DFT results

With DFT-PBE, we obtain for N2 Nd1 Ti1 (space group R-3m) (remark: 4f levels left out) a calculated electronic band gap of 0.00 eV.
Calculations on ordered Sr3Sb1.5P0.5 (space group R-3c) with r2SCAN+rVV10 yield a calculated electronic band gap of 0.31 eV.
With DFT-HSE06, we obtain for Ca2 Hg1 Pb1 (space group Fm-3m) a calculated electronic band gap of 0.00 eV.
With DFT-HSE06, we obtain for Au2 Cs3 N12 Rb3 (space group C2/m) a calculated electronic band gap of 1.02 eV.
With DFT-r2SCAN, we obtain for Mn2 N5 Y3 (space group Immm) a calculated electronic band gap of 0.00 eV.
Calculations on As1 Au2 K1 (space group I4_1/amd) with HSEsol yield a calculated electronic band gap of 0.86 eV.
Calculations on Br2 Hg3 Te2 (space group I2_13) with DFT-HSE06 yield a calculated electronic band gap of 2.62 eV. In the lab, it shows a band gap of 2.5 eV.
Calculations on Al1 Bi1 Na4 O6 (space group C2) with DD-r2SCANH with spin-orbit coupling yield a calculated electronic band gap of 4.59 eV.
Calculations on Ag1 As2 O6 (space group C2/m) with DFT-r2SCAN yield a calculated electronic band gap of 0.19 eV.
With DFT-HSE06, we obtain for Al2 Se6 Zn3 (space group R3) a calculated electronic band gap of 2.84 eV.
Calculations on Cl1 Pd2 S3 (space group C2/m) with DFT-HSE06 yield a calculated electronic band gap of 1.13 eV.
With DFT-HSE06, we obtain for F7 O2 P1 Pb3 (space group Pm) a calculated electronic band gap of 5.80 eV.
Calculations on CrTa3Se6 (space group P6322) with DFT-PBE yield a calculated electronic band gap of 0.00 eV.
Calculations on Al1 Cu1 Ge1 Se4 (space group I-4) with DFT-HSE06 yield a calculated electronic band gap of 2.05 eV. When Al1 Cu1 Ge1 Se4 (tetragonal) is measured, the band gap is 2.34 eV.
With r2SCAN+U, we obtain for LiFe2NbO6 (space group Fdd2) a calculated electronic band gap of 1.85 eV.
With DFT-HSE06, we obtain for Ge2 La3 Na3 Sn1 (space group Pmc2_1) a calculated electronic band gap of 0.00 eV.
With DD-RSH-CAM with spin-orbit coupling, we obtain for TlPbBrCl2 (space group Cmcm) a calculated electronic band gap of 3.49 eV.
Calculations on Br6 Cl14 Cs10 Cu9 (space group Imm2) with DFT-r2SCAN yield a calculated electronic band gap of 0.00 eV.
With HSEsol, we obtain for K2 S4 W1 (space group Pnma) a calculated electronic band gap of 2.57 eV.
Calculations on F6 In1 Li1 Rb2 (space group Fm-3m) with DFT-r2SCAN yield a calculated electronic band gap of 6.51 eV.
Calculations on Tl3CrBrCl4 (space group C2) with r2SCAN+U+rVV10 yield a calculated electronic band gap of 2.00 eV.
Calculations on KIF4 (space group I4/mcm) with an optimally tuned hybrid with spin-orbit coupling yield a calculated electronic band gap of 8.07 eV.
Calculations on Ag1 F3 (space group P6_122) with DD-r2SCANH with spin-orbit coupling yield a calculated electronic band gap of 2.08 eV.
Calculations on Bi2Ge2As2Se3 (space group P-3m1) with HSE06 with spin-orbit coupling yield a calculated electronic band gap of 0.26 eV.